First-principles data

crystal, symmetry, system, method, formation energy per atom [eV per atom], experimental value
Ti9CsSb6Te6, P-31m, -, r2SCAN+rVV10, -0.73, -
Ga4Zn2Cu6Hf, Immm, -, r²SCAN, -0.22, -
SnThBaO, P4/nmm, -, r2SCAN+rVV10, -1.88, -
La2RbTe3, P-3m1, -, r²SCAN, -1.78, -
BeNiCoSi, P2_1, -, r²SCAN, -0.40, -
Ga3ScO6, Pna2_1, -, PBE0, -2.40, -
TlHo2As3O12, Fddd, -, r2SCAN+rVV10, -2.19, -
corundum-type In2O3, -, -, r2SCAN+rVV10, -1.89, "formation enthalpy -925.92 kJ/mol (α, 298 K)"
GaY3SrS3, Pm-3m, -, r²SCAN, -1.94, -
Co3GeAs2, Pnma, -, r²SCAN, -0.19, -
NiReSiP, P6_3mc, -, r²SCAN, -0.34, -
Li4NH, I4_1/a, -, HSE, -0.40, -
ordered Mg0.5Hg0.5Zr8C4Te3, P-6, -, r²SCAN, -0.93, -
Cu2RuI5, Cm, -, revTPSS, 0.01, -
W15Sn2Bi3, P4/mmm, -, r2SCAN+rVV10, 0.08, -
cubic NbC, -, -, r²SCAN, -0.64, "formation enthalpy -33.6 kcal/mol, or -0.729 eV/atom (cubic)"
Al2Zr3Ge, Cmcm, -, r²SCAN, -0.68, -
ThPo2, Pnma, -, r²SCAN, -1.10, -
Bi2WO6, P2/c, -, r²SCAN, -1.78, Bi2WO6 (Pca21): formation enthalpy -1441 kJ/mol (oxide-melt solution calorimetry)
AgPtW, P2/m, -, r²SCAN, -0.01, -
CrCa7Sr8O16, P-1, -, r²SCAN, -2.93, -
Zr3YN5, Cm, -, r²SCAN, -1.84, -
Au3Cu2Ti4C3, P6_3/mmc, -, r²SCAN, -0.57, -
wurtzite CdTe, P63mc, -, r2SCAN+rVV10, -0.52, "CdTe (zincblende, F-43m): formation enthalpy -22.1 kcal/mol, or -0.479 eV/atom"
Zr3Ta6C8, P-31m, -, r²SCAN, -0.86, -
Nd6LuMg22, R3m, no spin, r²SCAN, -0.07, -
CdHgOSe, Pca2_1, -, r²SCAN, -0.63, -
MoTa7SnLa7O32, P1, -, r2SCANh, -3.30, -
V3Sr5O13, P-6, -, r²SCAN, -3.05, -
LaNiIr, Imma, -, r²SCAN, -0.57, -
Cu2CoSiS4, I-42m, -, r2SCAN+rVV10, -0.56, -
Ir2CsSi2, I4/mmm, -, r²SCAN, -0.50, -